First-principles data

Al5 Ga2 P4 Sb3 [R3m, rhombohedral]
functional: r2SCAN meta-GGA
lattice parameter a: 4.073 Å
c-axis lattice parameter: 70.19 Å
mass per unit volume: 3.771 g cm⁻³
mean NN distance: 2.441 Å

rhombohedral bismuth iron oxide, under uniaxial strain of -1% in the [0001] direction
functional: HSE06 hybrid DFT
lattice parameter a: 5.583 Å
c-axis lattice parameter: 13.84 Å
mass per unit volume: 8.339 g cm⁻³
mean NN distance: 2.005 Å
shortest Bi–X distance (X in the first shell): 2.241 Å
distance from Bi to its farthest first-shell neighbor: 2.537 Å
experiment: unstrained BiFeO3 (rhombohedral R3c): density 8.33 g/cm³ (powder, X-ray density, XRD Rietveld); unstrained BiFeO3 (rhombohedrally distorted perovskite, R3c): a = 5.571, c = 13.868 Å (single crystal, 300 K, hexagonal setting, single-crystal X-ray diffraction)

CsC2O2 [C2/m], -1.2% uniaxial strain along [010]
functional: r2SCAN meta-GGA
lattice parameter a: 11.12 Å
unit-cell edge length b: 6.934 Å
c-axis lattice parameter: 4.887 Å
mass per unit volume: 3.332 g cm⁻³
mean NN distance: 1.610 Å
shortest Cs–X distance (X in the first shell): 3.048 Å
experiment: CsC2O2 (C2/m): a = 11.177, b = 7.045, c = 4.742 Å (295 K, X-ray powder diffraction, on the paper's own axes)

Be1 Br1 Cl3 Cu2 [Cm, monoclinic], ε$_{biax}$ = -2.4% in the (010) plane
functional: HSE06 hybrid DFT
lattice parameter a: 7.652 Å
unit-cell edge length b: 8.162 Å
c-axis lattice parameter: 6.063 Å
mass per unit volume: 3.560 g cm⁻³
mean NN distance: 2.135 Å
shortest Be–X distance (X in the first shell): 2.014 Å

Al1 Au1 Zr1 [P6$_{3}$/mmc, hexagonal], under uniaxial strain of -3% in the [11$\bar{2}$0] direction
functional: r2SCAN meta-GGA
lattice parameter a: 4.412 Å
c-axis lattice parameter: 6.619 Å
mass per unit volume: 9.551 g cm⁻³
mean NN distance: 2.672 Å
shortest Au–X distance (X in the first shell): 2.512 Å
distance from Au to its farthest first-shell neighbor: 2.552 Å

Ag4 Sn1 [I4/m, tetragonal]
functional: r2SCAN meta-GGA
lattice parameter a: 6.575 Å
c-axis lattice parameter: 4.274 Å
mass per unit volume: 9.888 g cm⁻³
mean NN distance: 2.905 Å
average distance between Ag and its 12 nearest neighbours: 2.967 Å
experiment: Ag4 Sn1 (Mg type (hP2), P63/mmc): density 10 g/cm³

Li2InGaSe4 [I-4], +1% uniaxial strain along [001]
functional: r2SCAN meta-GGA
lattice parameter a: 5.905 Å
c-axis lattice parameter: 11.41 Å
mass per unit volume: 4.294 g cm⁻³
mean NN distance: 2.474 Å
shortest Li–X distance (X in the first shell): 2.535 Å
distance from Li to its farthest first-shell neighbor: 2.568 Å

Sr4SbTe2Cl [I4/mmm]
functional: HSE06 hybrid DFT
lattice parameter a: 6.596 Å
c-axis lattice parameter: 13.39 Å
mass per unit volume: 4.350 g cm⁻³
mean NN distance: 3.272 Å

chalcopyrite MgSiAs2 [I-42d], +3% biaxial strain in the (001) plane
functional: HSE06 hybrid DFT
lattice parameter a: 6.098 Å
c-axis lattice parameter: 10.21 Å
mass per unit volume: 3.537 g cm⁻³
mean NN distance: 2.439 Å
shortest Mg–X distance (X in the first shell): 2.662 Å
distance from Mg to its farthest first-shell neighbor: 2.662 Å
experiment: unstrained MgSiAs2 (I-42d): a = 5.908, c = 10.6 Å

P1 Se4 Y1 [P$\bar{1}$, triclinic]
functional: HSE06+D3
lattice parameter a: 6.680 Å
unit-cell edge length b: 6.870 Å
c-axis lattice parameter: 7.327 Å
mass per unit volume: 4.347 g cm⁻³
mean NN distance: 2.297 Å
shortest P–X distance (X in the first shell): 2.155 Å

O2 Rb1 Sc1 [P6$_{3}$/mmc, hexagonal], at a pressure of 4.5 GPa
functional: HSE06 hybrid DFT
lattice parameter a: 3.211 Å
c-axis lattice parameter: 12.59 Å
mass per unit volume: 4.801 g cm⁻³
mean NN distance: 2.301 Å
shortest Sc–X distance (X in the first shell): 2.139 Å
distance from Sc to its farthest first-shell neighbor: 2.139 Å
experiment: O2 Rb1 Sc1 (β, P63/mmc) at ambient pressure: a = 3.25, c = 12.79 Å (X-ray diffraction)

As1 Au4 Ca4 P3 [Imm2, orthorhombic]
functional: r2SCAN meta-GGA
lattice parameter a: 4.299 Å
unit-cell edge length b: 15.88 Å
c-axis lattice parameter: 7.451 Å
mass per unit volume: 7.286 g cm⁻³
mean NN distance: 2.689 Å

Ge2 P1 Ti3 Zr3 [P$\bar{6}$2m, hexagonal]
functional: r2SCAN meta-GGA
lattice parameter a: 6.976 Å
c-axis lattice parameter: 3.743 Å
mass per unit volume: 6.249 g cm⁻³
mean NN distance: 2.648 Å

Cs1 P3 Zn4 [P4/mmm, tetragonal], under uniaxial strain of -1.2% in the [001] direction
functional: r2SCAN meta-GGA
lattice parameter a: 4.066 Å
c-axis lattice parameter: 10.30 Å
mass per unit volume: 4.754 g cm⁻³
mean NN distance: 2.577 Å
shortest Zn–X distance (X in the first shell): 2.393 Å
distance from Zn to its farthest first-shell neighbor: 2.561 Å
experiment: unstrained Cs1 P3 Zn4 (P4/mmm): a = 4.085, c = 10.333 Å (200 K, diffraction)

antiperovskite Cr$_{3}$PtN
functional: r2SCAN meta-GGA
remark: not the ground state; doubtful
lattice parameter a: 3.807 Å
mass per unit volume: 10.98 g cm⁻³
mean NN distance: 2.061 Å
experiment: a = 3.879 Å (experimental column of Table 9.1)

MgCd2Zn2S5 [R3m]
functional: r2SCAN meta-GGA
lattice parameter a: 3.973 Å
c-axis lattice parameter: 49.23 Å
mass per unit volume: 3.999 g cm⁻³
mean NN distance: 2.405 Å

Ba1 Br2 Cd1 O2 Pb1 [Cm, monoclinic]
functional: HSE06 hybrid DFT
lattice parameter a: 12.43 Å
unit-cell edge length b: 4.094 Å
c-axis lattice parameter: 8.059 Å
mass per unit volume: 6.134 g cm⁻³
mean NN distance: 2.453 Å
angle β between the conventional lattice vectors a and c: 121.1 degrees

Se2 Te3 Zn5 [R3m, rhombohedral]
functional: r2SCAN meta-GGA
lattice parameter a: 4.203 Å
c-axis lattice parameter: 51.37 Å
mass per unit volume: 5.500 g cm⁻³
mean NN distance: 2.539 Å

Ga3 In3 P4 Sb2 [Cm, monoclinic], ε$_{biax}$ = +1.6% in the (001) plane
functional: r2SCAN meta-GGA
lattice parameter a: 15.84 Å
unit-cell edge length b: 4.218 Å
c-axis lattice parameter: 9.721 Å
mass per unit volume: 4.895 g cm⁻³
mean NN distance: 2.486 Å
shortest Sb–X distance (X in the first shell): 2.619 Å

Ag2 Ge1 Hg1 Se3 Te1 [Cm, monoclinic], at a pressure of 4 GPa
functional: r2SCAN meta-GGA
lattice parameter a: 8.485 Å
unit-cell edge length b: 8.092 Å
c-axis lattice parameter: 7.153 Å
mass per unit volume: 7.003 g cm⁻³
mean NN distance: 2.463 Å
shortest Ag–X distance (X in the first shell): 2.534 Å

Ga1 Ti5 [Cmmm, orthorhombic]
functional: r2SCAN meta-GGA
lattice parameter a: 4.031 Å
unit-cell edge length b: 12.30 Å
c-axis lattice parameter: 4.008 Å
mass per unit volume: 5.166 g cm⁻³
mean NN distance: 2.842 Å
average distance between Ga and its 12 nearest neighbours: 2.853 Å

MoPt2-type VPt$_{2}$
functional: r2SCAN meta-GGA
lattice parameter a: 2.720 Å
unit-cell edge length b: 3.795 Å
c-axis lattice parameter: 8.370 Å
mass per unit volume: 16.95 g cm⁻³
mean NN distance: 2.688 Å
shortest Pt–X distance (X in the first shell): 2.686 Å
experiment: a = 2.724 Å (X-ray powder diffraction, on the paper's own axes)

Rh2O3(II)-type diindium trioxide, under uniaxial strain of -1.5% in the [010] direction
functional: r2SCAN meta-GGA
lattice parameter a: 8.026 Å
unit-cell edge length b: 5.433 Å
c-axis lattice parameter: 5.630 Å
mass per unit volume: 7.511 g cm⁻³
mean NN distance: 2.135 Å
shortest O–X distance (X in the first shell): 2.133 Å
experiment: In2O3 (Pbcn): a = 7.929, b = 5.482, c = 5.59 Å (powder, on the paper's own axes); unstrained In2O3 (bcc, Ia-3): density 7.18 g/cm³

F6 Hf1 Mn1 [R$\bar{3}$, rhombohedral]
functional: r2SCAN meta-GGA
lattice parameter a: 5.782 Å
c-axis lattice parameter: 14.22 Å
mass per unit volume: 4.203 g cm⁻³
mean NN distance: 2.015 Å
experiment: c = 14.11 Å (LiSbF6 type, low-temperature form, at or below 185 K); F6 Hf1 Mn1 (Fm-3m): density 4.25 g/cm³ (X-ray density, X-ray powder diffraction)